With DFT (PBEsol), we obtain for the Ni-Zn-Cu compound NiZn$_2$Cu$_4$ (R3m) a density of 8.936 g/cm³, a mean distance to the nearest neighbour of 2.505 Å, a lattice constant a of 2.558 Å, a lattice constant c of 43.64 Å and a mean distance from the Zn site to its 12 nearest neighbours of 2.604 Å.
With PBEsol+D3(BJ), we obtain for AgCN (P6mm) (remark: doubtful: it relaxed to a cell whose proportions differ from the given one's by over 8%; without LO-TO splitting) a highest zone-center phonon of 2250 cm⁻¹. In the lab, AgCN (R3m) shows a highest zone-centre phonon of 2164 cm⁻¹ (powder, infrared spectroscopy).
Calculations on Ge$_2$Mg$_2$STe$_3$ (P4/mmm) with DFT (r2SCAN) yield a density of 5.120 g/cm³, a mean distance to the nearest neighbour of 2.772 Å, a lattice constant a of 4.135 Å, a lattice constant c of 11.55 Å and a mean distance from the Mg site to its 6 nearest neighbours of 2.911 Å.
With MACE-MPA-0 (machine-learned potential), we obtain for Co3Pt (I4/mmm) (-1.5% uniaxial strain along [001]) a volume of 12 Å³ per atom.
Calculations on AgBiSb$_2$Te$_4$ (Fmmm) with DFT (PBEsol) yield a density of states within about 0.4 eV of the Fermi level of 0.455 states/eV per atom.
Calculations on the zirconium vanadium selenide Zr$_3$V$_2$Se$_{10}$ (C2/m) with HSE06+D3(BJ) yield a theoretical band gap of 0.0 eV.
Calculations on the strontium rhodium iridium germanide SrRhIrGe$_2$ (I$\bar{4}$m2) with LAK yield a volume of 20 Å³ per atom.
Calculations on TiFe6Ge4Si2 (P6/mmm) (+3% uniaxial strain along [1-100]) with DFT (PBEsol) (remark: doubtful) yield a mean transverse strain of -0.762 %.
With DFT (r2SCAN), we obtain for the Ti-Pt compound Ti$_2$Pt$_3$ (Cmcm) a density of 14.47 g/cm³, a mean distance to the nearest neighbour of 2.640 Å, a lattice constant a of 14.20 Å, a lattice constant b of 4.751 Å, a lattice constant c of 4.634 Å and a mean distance from the Pt site to its 12 nearest neighbours of 2.818 Å.
With DFT (PBEsol), we obtain for the scandium tungsten nitride ScWN$_3$ (C2/m) (on the lattice of YWN3) a hole mass (harmonic mean over directions) of 1.107 m_e.
With DFT (PBEsol), we obtain for the zirconium manganese silicide Zr$_2$MnSi$_2$ (C2/m) a bulk modulus of 166 GPa.
Calculations on the lanthanum vanadium manganese phosphide LaVMnP$_2$ (I$\bar{4}$m2) with rVV10 (remark: doubtful; without LO-TO splitting) yield a highest zone-center phonon of 365 cm⁻¹.